Simulation summary

Ba2Sr2TiGeS8 (space group Pm) by r2SCAN -> volume 27.1 Å³/atom
ordered Ba0.75Sr0.25Po (space group Pm-3m, No. 221) by vdW-DF-C09 -> volume 42.9 Å³/atom
TaWV2C4 (space group C2/m, No. 12) by r2SCAN+D3(BJ) -> volume 9.8 Å³/atom
Ga2Al5As7 (space group R3m, No. 160) by r2SCAN -> volume 22.8 Å³/atom
ordered GaSe0.625S0.375 (space group P3m1, No. 156), ε_biax = +1% in the (0001) plane by r2SCAN+D3(BJ) -> volume 23.7 Å³/atom
alpha-Bi2SeO5 by rVV10 -> volume 16.4 Å³/atom; vs experiment: volume = 15.91 Å³/atom (293 K, diffraction)
α-NbPd3, at p = 4 GPa by mBEEF -> volume 14.7 Å³/atom; vs experiment: NbPd3 (I4/mmm) at ambient pressure: volume = 14.90 Å³/atom (diffraction)
KTlI2 (space group R-3m, No. 166), at p = 6 GPa by vdW-DF-cx (remark: doubtful: it relaxed to a cell whose proportions differ from the given one's by over 8%) -> volume 33.8 Å³/atom
In7P2As4Sb (space group R3m, No. 160) by N12 -> volume 28.0 Å³/atom
SnFe3 (space group Pm-3m) by PBEsol -> volume 13.1 Å³/atom; vs experiment: SnFe3 (P63/mmc): volume = 13.98 Å³/atom (diffraction)
double perovskite Ca2CoTeO6, NM calculation by r2SCAN -> volume 11.4 Å³/atom
anatase TiO2 (space group I41/amd, No. 141), uniaxially strained by -0.5% along [100] by HSE06 -> volume 11.3 Å³/atom; vs experiment: unstrained TiO2 (I41/amd): volume = 11.37 Å³/atom (298 K, diffraction)
MgAg2SnSe4 (space group I-42m, No. 121) by vdW-DF2 -> volume 30.5 Å³/atom
bromoform (CHBr3) (space group P63, No. 173), at p = 4.5 GPa by rVV10 -> volume 19.2 Å³/atom
VAu (space group R-3m) by r2SCAN -> volume 15.4 Å³/atom
ordered Ta0.5Nb0.5Mo4 (space group P4/m, No. 83), ε_biax = -1% in the (100) plane by PBEsol -> volume 15.6 Å³/atom
Cd5Hg2S7 (space group R3m, No. 160) by PET-OMat-S (machine-learned potential) -> volume 26.4 Å³/atom
FePt2Ni (space group P4/mmm, No. 123), ε_biax = -0.75% in the (001) plane by rMS-RPBEl -> volume 13.3 Å³/atom
Li3SbO4 (space group I4/mmm) by r2SCAN -> volume 9.1 Å³/atom; vs experiment: Li3SbO4 (P2/c): volume = 9.49 Å³/atom (293 K, diffraction)
W2RuB2 (space group P4/mbm, No. 127) by PBEsol -> volume 11.1 Å³/atom
CrPt2In (space group P4/mmm, No. 123) by HSE06 -> volume 16.3 Å³/atom
LuCuSb2 (space group P4/nmm, No. 129) by HSE06 -> volume 22.1 Å³/atom
YB12 (space group Fm-3m, No. 225) by PET-MAD-S 1.6 (machine-learned potential) -> volume 8.0 Å³/atom; vs experiment: volume = 8.11 Å³/atom (diffraction)
Ga3B5N7P (space group P3m1, No. 156) by SG4 -> volume 8.5 Å³/atom